{"compound": "HfIrGe", "space_group": "Pnma", "method": "BEEF-vdW", "density of states within about 0.4 eV of the Fermi level [states/eV per atom]": 0.539}
{"compound": "Co₂CuRu", "space_group": "I4̄m2", "method": "MACE-MPA-0 (machine-learned potential)", "volume [Å³ per atom]": 12.0}
{"compound": "FS₂SnSr(100) slab", "space_group": "P4/nmm", "system": "3.9 Å thick", "method": "r2SCAN", "density of states within about 0.2 eV of the Fermi level [states/eV per atom]": 0.683}
{"compound": "Al₂CaCu₄Hf", "space_group": "P6̄m2", "system": "neutral Ca on the Hf site (Ca_Hf), simulation box of 32 atoms", "method": "PBEsol", "density of states within about 0.4 eV of the Fermi level [states/eV per atom]": 0.465}
{"compound": "Hf₃S₄Te₂", "space_group": "P3̄m1", "system": "neutral vacant S site (Va_S) (site 2 of 2), 36-atom supercell, referenced to the pure elements", "method": "PET-OMAD-S (machine-learned potential)", "remark": "doubtful: it includes the strain energy of another functional's geometry", "formation energy [eV]": 4.04}
{"compound": "MoTa(100) slab", "space_group": "C2/m", "system": "11.9 Å thick", "method": "LDA", "remark": "doubtful: it includes the strain energy of another functional's geometry", "surface energy [J/m²]": 3.43}
{"compound": "HfZr5N5", "space_group": "C2/m", "method": "PBEsol", "density of states within about 0.4 eV of the Fermi level [states/eV per atom]": 0.373, "shear modulus (Hill average) [GPa]": 130.2, "Young's modulus (Hill average) [GPa]": 330.5, "Poisson's ratio (Hill average)": 0.269, "longitudinal speed of sound in a polycrystal [km/s]": 7.040, "transverse speed of sound in a polycrystal [km/s]": 3.959}
{"compound": "Ag₂O₆TeZn₂(010) slab", "space_group": "C2/m", "system": "9.2 Å thick", "method": "PBEsol", "theoretical smallest direct gap [eV]": 0.883}
{"compound": "Au₄Ge₃SbSr₂", "space_group": "C222", "method": "r2SCAN+SOC", "density of states within about 0.4 eV of the Fermi level [states/eV per atom]": 0.356}
{"compound": "rock-salt gallium nitride", "space_group": "Fm3̄m", "system": "vanadium replacing Ga, site fraction 1/16", "method": "r2SCAN", "lattice constant a [Å]": 4.220, "mean distance from the doped site to its 6 nearest neighbours [Å]": 2.124, "change in volume per atom [%]": 0.241}
{"compound": "H₄PdRb₂", "space_group": "I4/mmm", "method": "HISS", "volume [Å³ per atom]": 21.4, "experiment": "H4PdRb2 (P42/mnm): volume = 20.60 Å³/atom (diffraction)"}
{"compound": "Ag7Cu2", "space_group": "P-3m1", "system": "Pb substituting for Ag (site 2 of 4), 1 in 28", "method": "r2SCAN+SOC", "density of states within about 0.4 eV of the Fermi level [states/eV per atom]": 0.280}
{"compound": "CFe₃Mg", "space_group": "Pm3̄m", "system": "neutral vacant Fe site (Va_Fe), simulation box of 35 atoms", "method": "PBEsol", "density of states within about 0.4 eV of the Fermi level [states/eV per atom]": 0.882, "spin polarisation near the Fermi level [%]": -50.65, "net spin moment of the cell [μB]": 26.66, "largest spin moment on one atom [μB]": 1.563}
{"compound": "C₃Nb₂SiV₂", "space_group": "P3m1", "system": "Ta replacing vanadium (Ta_V) (site 3 of 4), 25% Ta doping", "method": "HSE06", "density of states within about 0.4 eV of the Fermi level [states/eV per atom]": 0.361}
{"compound": "Nb2FeGa3", "space_group": "P63/mmc", "system": "Ru substituting for Fe, 1 in 6", "method": "PBEsol", "lattice constant a [Å]": 5.038, "lattice constant c [Å]": 7.887, "mean distance from the doped site to its 6 nearest neighbours [Å]": 2.509, "change in volume per atom [%]": 0.916}
{"compound": "Ag4Al3", "space_group": "Immm", "system": "neutral N interstitial, 35-atom cell, Ag-rich", "method": "r2SCAN", "formation energy [eV]": 0.14}
{"compound": "CsAuTe2Se", "space_group": "C2/c", "method": "LDA", "remark": "doubtful: it includes the strain energy of another functional's geometry", "formation energy [eV per atom]": -0.36}
{"compound": "Hg2Zn3Te5", "space_group": "Cm", "method": "EV93", "theoretical widest gap near the Fermi level [eV]": 0.583, "theoretical gap between filled and empty levels [eV]": 0.583}
{"compound": "ScRu2CoGa4", "space_group": "R-3m", "system": "(11-20) surface, 6.4 Å film", "method": "HSE06", "remark": "doubtful: it includes the strain energy of another functional's geometry", "surface energy [J/m²]": 1.59}
{"compound": "cubic barium zirconate", "system": "Nb replacing Zr (Nb_Zr), site fraction 1/8", "method": "HSE06", "remark": "doubtful", "net spin moment of the cell [μB]": 0.500, "largest spin moment on one atom [μB]": 0.245}
{"compound": "AsAuTe", "space_group": "C2/m", "method": "vdW-DF3-opt1", "theoretical band gap [eV]": 0.00}
{"compound": "D022 vanadium trialuminide", "space_group": "I4/mmm", "system": "Mg replacing Al (Mg_Al) (site 1 of 2), site fraction 1/27", "method": "r2SCAN", "substitution energy [eV]": 0.98}
{"compound": "L12 Fe₃Ga", "system": "Cu replacing Ga (Cu_Ga), site fraction 1/8", "method": "PBEsol", "lattice constant a [Å]": 3.590, "mean distance from the doped site to its 12 nearest neighbours [Å]": 2.523, "change in volume per atom [%]": -0.730}
{"compound": "CaCu3Ir4O12", "space_group": "Im-3", "system": "Ag substituting for Cu, 1 in 6", "method": "PBEsol", "density of states within about 0.4 eV of the Fermi level [states/eV per atom]": 0.671}
{"compound": "GdMnO₃ (gadolinium manganite)", "space_group": "Pnma", "system": "(100) slab, 11.1 Å thick", "method": "HSE12", "remark": "not the ground state", "largest spin moment on one atom [μB]": 6.953}
{"compound": "Cs₃GaP₂", "space_group": "P2₁/c", "system": "Hg replacing Ga (Hg_Ga) (site 1 of 2), site fraction 1/8", "method": "r2SCAN", "remark": "doubtful", "substitution energy [eV]": 1.47}
{"compound": "Cu₂NiPt", "space_group": "I4̄m2", "system": "Co replacing Cu (Co_Cu) (site 1 of 2), 10% Co doping", "method": "PBEsol+DMFT", "largest lasting moment of a d shell in the paramagnet [μB]": 1.497, "largest instantaneous moment of a d shell [μB]": 1.847}
{"compound": "Ba₃BiHf₂O₉", "space_group": "P3̄", "system": "Y replacing Ba (Y_Ba) (site 2 of 2), site fraction 1/9", "method": "r2SCAN", "substitution energy [eV]": -1.06}
{"compound": "ordered Mg₀.₁₂₅Zn₀.₈₇₅Se₀.₂₅Te₀.₇₅", "space_group": "P1", "system": "neutral Se on the Te site (Se_Te) (site 5 of 6), 32-atom supercell, referenced to the pure elements", "method": "r2SCAN+rVV10", "formation energy [eV]": -0.75}
{"compound": "BaFS", "space_group": "C2/m", "system": "Cs replacing Ba (Cs_Ba), site fraction 1/8", "method": "MACE-MPA-0+D3(BJ) (machine-learned potential)", "substitution energy [eV]": 2.71}
{"compound": "AgAl₂CuS₂Te₂", "space_group": "P1", "method": "HSE06", "volume [Å³ per atom]": 24.1}
{"compound": "K2NaCdF6", "space_group": "I4/m", "system": "neutral H interstitial, 30-atom cell, from the pure elements", "method": "PET-MAD-S 1.6 (machine-learned potential)", "formation energy [eV]": -3.06}